Calculated properties

Task: estimate the DFT-PBEsol result for the monoclinic sodium hexafluoroscandate (001) surface (8.1 Å thick layer).
Answer: E<sub>vac</sub> − E<sub>VBM</sub> 7.57 eV

Q: What does rev-vdW-DF2 give for Hf5SSe9 in Cm (remark: doubtful)?
A: The effective mass of electrons is 0.44 m0.

Task: estimate the BEEF-vdW result for Nb<sub>4</sub>Rh<sub>4</sub>AsP<sub>3</sub> in #6.
Answer: average volume per atom 14.7 Å3/atom

Q: What does r2SCAN+rVV10 give for the ScNb<sub>2</sub>B<sub>4</sub> (010) surface in #71 (5.0 Å thick layer)?
A: The work function is 4.38 eV.

Task: estimate the BLYP result for a neutral tellurium vacancy (V<sub>Te</sub>) (site 3 of 3) in a sheet of Bi<sub>2</sub>Te<sub>3</sub> (bismuth(III) telluride) (supercell size: 30 atoms, chemical potential limit: Bi-rich) (remark: doubtful: it includes the strain energy of another functional's geometry).
Answer: defect formation energy 0.79 eV

Task: estimate the DFT (r2SCAN) result for HfNi2Si2 in P4/nmm.
Answer: unit cell dimension a 3.700 Å and unit cell dimension c 9.705 Å

Q: What does DFT-PBEsol give for the CoNi<sub>2</sub>InSb (11-20) surface in #187 (6.2 Å thick layer)?
A: The work function is 4.56 eV.

Q: What does DFT-PBEsol give for a (001)-oriented slab of GeO<sub>2</sub> (germanium oxide) (film thickness ~10 Å)?
A: The EA is 5.59 eV.

Q: What does PET-MAD-S 1.6 (machine-learned potential) give for the BaScAs (101) surface in #129 (11.9 Å thick layer)?
A: The surface energy γ is 0.85 J/m2.

Q: What does DFT-PBEsol give for ordered Cd<sub>0.25</sub>Hg<sub>0.75</sub>Te in #160?
A: The average volume per atom is 34.4 Å3/atom.

Task: estimate the hybrid DFT (HSE06) result for hafnium incorporated on the zirconium sublattice (Hf<sub>Zr</sub>) (site 1 of 2) in Ba<sub>2</sub>Zr<sub>3</sub>O<sub>8</sub> in #12 (1 out of 6).
Answer: computed largest energy gap near the Fermi level 5.536 eV and computed energy gap between occupied and unoccupied states 5.536 eV

Q: What does DFT (r2SCAN) give for the ScPt<sub>3</sub>Al<sub>2</sub> (10-10) surface in #194 (7.4 Å thick layer)?
A: The surface energy γ is 2.01 J/m2.

Task: estimate the DFT (r2SCAN) result for the CoPtCu<sub>2</sub> (100) surface in #119 (3.7 Å thick layer).
Answer: density of states N(E) averaged over approximately E<sub>F</sub> ± 0.2 eV 0.528 states/eV per atom, spin polarisation near the Fermi level -42.52 % and highest spin magnetic moment among all atomic sites 2.204 Bohr magnetons

Q: What does TM give for the Ta<sub>2</sub>WC<sub>3</sub> (001) surface in #139 (19.8 Å thick layer)?
A: The work function is 3.90 eV.

Task: estimate the TM result for Au substituting for Ga (4-fold site) in Sr2ZnGa3Al4 in P-4m2 (1 in 12) (remark: doubtful: it includes the strain energy of another functional's geometry).
Answer: ΔE<sub>sub</sub> -0.45 eV

Task: estimate the hybrid DFT (HSE06) result for lithium incorporated on the silver sublattice (Li<sub>Ag</sub>) in PtAg<sub>3</sub> in #221 (1 out of 24).
Answer: density of states N(E) averaged over approximately E<sub>F</sub> ± 0.4 eV 0.224 states/eV per atom

Q: What does DFT (r2SCAN) give for oxygen incorporated on the nitrogen sublattice (O<sub>N</sub>) (site 1 of 3) in TaW<sub>4</sub>N<sub>5</sub> in #187 (1 out of 20) (remark: doubtful: the cells may differ in a second way, such as a distortion that only some of them made, so their differences needn't come from the stated change)?
A: The density of states N(E) averaged over approximately E<sub>F</sub> ± 0.4 eV is 0.388 states/eV per atom.

Task: estimate the DFT-PBEsol result for bismuth incorporated on the germanium sublattice (Bi<sub>Ge</sub>) (site 1 of 3) in La<sub>2</sub>Cu<sub>4</sub>Ge<sub>3</sub>As in #99 (1 out of 9).
Answer: ΔE<sub>sub</sub> 1.07 eV

Task: estimate the rigid-ion Morse (force field) result for the MgZn<sub>2</sub>O<sub>3</sub> (010) surface in #9 (14.5 Å thick layer).
Answer: surface energy γ 1.29 J/m2

Task: estimate the hybrid DFT (HSE06) result for Hf substituting for Y in YInSe2 in R-3m (1 in 7) (remark: doubtful: it includes the strain energy of another functional's geometry).
Answer: ΔE<sub>sub</sub> 2.59 eV

Experiment gives bulk Ni3In (P63/mmc) a band gap of 0 eV (a metal, no gap).
Task: estimate the hybrid DFT (HSE06) result for the Ni3Sn-type Ni<sub>3</sub>In (0001) surface (10.4 Å thick layer).
Answer: computed band gap E<sub>g</sub> 0.00 eV

Task: estimate the WC result for the WPd<sub>4</sub> (001) surface in #87 (3.8 Å thick layer).
Answer: density of states N(E) averaged over approximately E<sub>F</sub> ± 0.2 eV 1.089 states/eV per atom

Q: What does DFT (r2SCAN) give for a neutral bromine vacancy (V<sub>Br</sub>) in a sheet of Cu<sub>2</sub>SnBr<sub>6</sub> (simulation box of 36 atoms)?
A: The net spin magnetisation per cell is 1 Bohr magnetons and the highest spin magnetic moment among all atomic sites is 0.159 Bohr magnetons.

Q: What does WC give for nickel incorporated on the copper sublattice (Ni<sub>Cu</sub>) in K<sub>2</sub>CuP in #63 (1 out of 8)?
A: The net spin magnetisation per cell is 1 Bohr magnetons and the highest spin magnetic moment among all atomic sites is 0.605 Bohr magnetons.

Task: estimate the DFT-PBEsol result for the WRh<sub>5</sub> (10-10) surface in #189 (12.2 Å thick layer).
Answer: work function 4.60 eV

Q: What does DFT (LDA) give for the TiAgCuAl (110) surface in #99 (4.0 Å thick layer)?
A: The work function is 4.21 eV.

Task: estimate the SevenNet-l3i5 (machine-learned potential) result for Ba<sub>2</sub>AlBiO<sub>6</sub> in #225.
Answer: average volume per atom 14.1 Å3/atom

Experiment gives LiIrF6 (R-3) a volume of 12.60 Å³/atom (diffraction).
Q: What does DFT (r2SCAN) give for LiIrF<sub>6</sub> in #148?
A: The average volume per atom is 12.2 Å3/atom.

Task: estimate the SG4 result for magnesium incorporated on the indium sublattice (Mg<sub>In</sub>) in Ta<sub>3</sub>In in #223 (1 out of 8).
Answer: density of states N(E) averaged over approximately E<sub>F</sub> ± 0.4 eV 1.224 states/eV per atom

Q: What does MACE-MPA-0 (machine-learned potential) give for iridium incorporated on the arsenic sublattice (Ir<sub>As</sub>) (3-fold site) in As<sub>2</sub>Se<sub>3</sub> (arsenic(III) selenide) in #12 (1 out of 12) (remark: doubtful: it includes the strain energy of another functional's geometry)?
A: The ΔE<sub>sub</sub> is 0.28 eV.

Task: estimate the hybrid DFT (HSE06) result for the Sc<sub>5</sub>Ag<sub>4</sub>In (110) surface in #123 (9.6 Å thick layer).
Answer: computed band gap E<sub>g</sub> 0.00 eV

Task: estimate the DFT (r2SCAN) result for a neutral carbon vacancy (V<sub>C</sub>) (next to 6 Ti) in Hf<sub>2</sub>Ti<sub>3</sub>Al<sub>2</sub>C<sub>3</sub> in #166 (simulation box of 40 atoms).
Answer: density of states N(E) averaged over approximately E<sub>F</sub> ± 0.4 eV 0.374 states/eV per atom